Calculated properties

Within DFT (r2SCAN), a (1 0 1) slab of Cu2ZrF8 (copper zirconium fluoride) (I422, No. 97) (4.7 Å film) (remark: doubtful: two programs disagree under PBEsol) is found to have a calculated band gap of 1.53 eV.
The (010) surface of PdNiSn4 (P21/c) (7.0 Å film) was studied in hybrid DFT (HSE06), where its calculated band gap equals 0.00 eV.
Within hybrid DFT (HSE06), Cr2Ti2C3N (R-3m, No. 166) is found to have a calculated band gap of 0.00 eV.
A sheet of PoHgSe2 (C2/m, No. 12) (2 layers) was studied in revTPSS, where its calculated band gap equals 0.77 eV.
Within DFT (r2SCAN), a (1 0 0) slab of Sc-Rh-Pt-In compound ScRhPtIn (I-4m2, No. 119) (8.5 Å film) is found to have a calculated band gap of 0.00 eV.
Within DFT (r2SCAN), a (0 0 1) slab of V-Mo compound VMo4 (C2/m, No. 12) (5.3 Å film) is found to have a calculated band gap of 0.00 eV.
Within BLYP, the W-Ni-Cu-Al compound W2NiCuAl4 (Pmmm, No. 47) is found to have a calculated band gap of 0.00 eV.
Within rev-vdW-DF2, a (0001) film of Sc-Co-Au compound Sc4Co2Au (about 14 Å thick (on the ordered crystal's own axes), with Zr for the outermost Sc) is found to have a calculated band gap of 0.00 eV.
A (11-20) slab of AcKSeTe (R3m, No. 160) (9.3 Å film) was studied in hybrid DFT (HSE06), where its calculated band gap equals 2.81 eV.
Within hybrid DFT (HSE06), a (0 0 1) slab of Zr2CuSi4 (zirconium copper silicide) (Cmcm, No. 63) (5.5 Å film) is found to have a calculated band gap of 0.00 eV.
A (0 1 0) slab of SrMgZn2F8 (strontium magnesium zinc fluoride) (Cmmm, No. 65) (7.0 Å film) was studied in DFT-PBEsol, where its calculated band gap equals 4.62 eV.
Within HSEsol, a sheet of P (P-3m1, No. 164) (3 layers) is found to have a calculated band gap of 1.27 eV. Measurements on P (black phosphorus, 3 layers, Cmce) find an optical gap of 0.84 eV (few layers, 3 layers, 300 K, photoluminescence).
Within hybrid DFT (HSE06), SrPb2I6 (strontium lead iodide) (C2/m, No. 12) is found to have a calculated band gap of 3.00 eV.
Within DFT-PBEsol, a (1 0 0) slab of Ag-Zn-Ga compound Ag2Zn3Ga2 (C2/m, No. 12) (13.0 Å film) is found to have a calculated band gap of 0.00 eV.
A (1 0 0) slab of CaIn2Ir4Ge4 (calcium indium iridium germanide) (I-42m, No. 121) (10.3 Å film) was studied in hybrid DFT (HSE06), where its calculated band gap equals 0.00 eV.
A (11-20) slab of HfV3In2C2 (hafnium vanadium indium carbide) (P3m1, No. 156) (4.6 Å film) was studied in HISS, where its calculated band gap equals 0.00 eV.
The (100) surface of YCuO3 (Pnma) (6.2 Å film) was studied in hybrid DFT (HSE06), where its calculated band gap equals 1.77 eV.
Within HISS, a (11-20) slab of SnZrBr6 (tin zirconium bromide) (R-3, No. 148) (10.2 Å film) is found to have a calculated band gap of 3.22 eV.
The (110) surface of CsPSSe2 (Immm) (17.0 Å film) was studied in hybrid DFT (HSE06), where its calculated band gap equals 2.52 eV.
Within HSE06+D3(BJ), a sheet of Ga4S3Te3 (Cm, No. 8) (1 layer) is found to have a calculated band gap of 0.00 eV.
A (1 1 0) slab of Sc3GaO (scandium gallium oxide) (Cmcm, No. 63) (12.7 Å film) was studied in HISS, where its calculated band gap equals 0.00 eV.
The (100) surface of Pb2CdSeTe2 (Imm2) (8.7 Å film) was studied in hybrid DFT (HSE06), where its calculated band gap equals 0.98 eV.
AgRa2ReS4O2 (I4/mmm) was studied in HSEsol, where its calculated band gap equals 0.00 eV.
Ti2Nb3N5 (titanium niobium nitride) (C2/m, No. 12) was studied in BLYP, where its calculated band gap equals 0.00 eV.